- Rb5Li6B11O22 (space group C2): B3LYP computed band gap 6.21 eV
- V₅Ge₃ (space group I4/mcm): r2SCAN-L net moment 0.00 μB per atom
- ruthenium(IV) oxide (space group Pa-3): B3LYP computed band gap 1.09 eV [experimental value: RuO2 (phase not stated): band gap = 0 eV (metallic, no gap)]
- CsNbB₂O₆ (space group Pmn2₁), r2SCAN-optimized structure: r2SCAN with independent particles and HSE06's gap, where absorption reaches 1 per μm (remark: by direct transitions alone, 0.62 eV above the indirect gap) computed optical gap 5.44 eV
- enargite-type copper thiophosphate: PBE+D3 lattice constant a 7.164 Å, lattice constant b 6.255 Å, lattice constant c 6.015 Å [experimental value: a = 7.282, b = 6.339, c = 6.075 Å (diffraction, on the paper's own axes)]
- NaCl-type cerium mononitride: HSE06+D3 volume 16.7 Å³ per atom [experimental value: volume = 15.73 Å³/atom (diffraction)]
- Cs₂CdGe₃S₈ (space group P2₁2₁2₁), geometry: r2SCAN-rVV10: G₀W₀@r2SCAN, plus r2SCAN's shift by spin-orbit coupling computed band gap 4.10 eV [experimental value: band gap = 3.38 eV (orthorhombic)]
- K₃Ta₂AsSe₁₁ (space group Cc): r2SCAN+D3 lattice constant a 14.898 Å, lattice constant b 12.869 Å, lattice constant c 9.942 Å, cell angle β 100.67 degrees
- cadmium(II) oxide (space group Fm-3m): PET-MAD (a learned potential that was trained on r2SCAN), at its own relaxed structure and not DFT's volume 13.0 Å³ per atom [experimental value: volume = 12.94 Å³/atom (diffraction)]
- Mg3Cd (space group P63/mmc): PBE0 lattice constant a 6.306 Å, lattice constant c 5.071 Å [experimental value: a = 6.273, c = 5.08 Å (hexagonal)]
- Ba3MgTa2O9 (space group P-3m1): DFT (r2SCAN) electronic permittivity 4.25
- indium(III) antimonide: revPBE+D3 lattice constant a 6.520 Å [experimental value: a = 6.479 Å (sphalerite, 298 K)]
- YAG (Y3Al5O12) (space group Ia-3d): r2SCAN+D3 (remark: without LO-TO splitting) top optical phonon 876 cm⁻¹ [experimental value: highest zone-centre phonon = 857 cm⁻¹ (garnet, powder, 300 K, Raman spectroscopy)]
- rock-salt EuTe (space group Fm-3m): vdW-DF2 energy of formation -1.73 eV per atom [experimental value: formation enthalpy = -389.9 kJ/mol]
- cesium thiocyanate (space group Pnma): HSEsol volume 25.8 Å³ per atom [experimental value: volume = 26.31 Å³/atom (diffraction)]
- EuIrGe₃ (space group I4mm): PBE+D3 bulk modulus 102 GPa [experimental value: bulk modulus = 100 GPa (powder, 295 K, synchrotron XRD to 38 GPa in neon)]